Computed values

Q: What does HSEsol give for cubic Na3Sb in Fm-3m?
A: The calculated band gap is 1.13 eV.
When Na3Sb (hexagonal, Na3As type, P63/mmc) is measured, the band gap is 1.1 eV (n-type).

Q: What does PBEsol give for SnSi4C5 in P3m1?
A: The volume is 11.4 Å³ per atom.

Q: What does MACE-MPA-0 (machine-learned potential) give for C15 HfW2?
A: The volume is 18.5 Å³ per atom.
In experiments on it, the volume is 18.23 Å³/atom (diffraction).

Task: estimate the r2SCAN result for monoclinic Nb4TaVC2N4 in #8 (uniaxial strain ε = +2% along [100]).
Answer: volume 10.8 Å³ per atom

Q: What does PBEsol give for cubic CrCo2Si in #225?
A: The formation energy is -0.36 eV per atom.

Q: What does PBE+D3(BJ) give for trigonal Al8Te3Se3S2 in #156?
A: The formation energy is -0.53 eV per atom.

Q: What does PBEsol give for tetragonal Ag2PdPbO4 in #119?
A: The density is 9.223 g/cm³, the mean distance to the nearest neighbour is 2.186 Å, the lattice constant a is 4.533 Å and the mean distance from the Pb site to its 2 nearest neighbours is 2.346 Å.

Task: estimate the PBEsol result for rhombohedral YScO3 in #167.
Answer: calculated smallest direct gap 3.776 eV

Q: What does optB88-vdW give for cubic LiSrZrNbO6 in #216?
A: The volume is 13.5 Å³ per atom.

Task: estimate the PET-OMat-S (machine-learned potential) result for InSb ((001) in-plane biaxial strain of +1%).
Answer: energy relative to the unstrained cell 0.819 meV/atom and mean in-plane stress, positive in tension 0.368 GPa

Task: estimate the PBE result for In2GaPAs2 in Cm (-2% biaxial strain in the (001) plane).
Answer: calculated smallest direct gap 0.268 eV

Task: estimate the PBE result for tetragonal Al3Sb2P in #119.
Answer: volume 26.8 Å³ per atom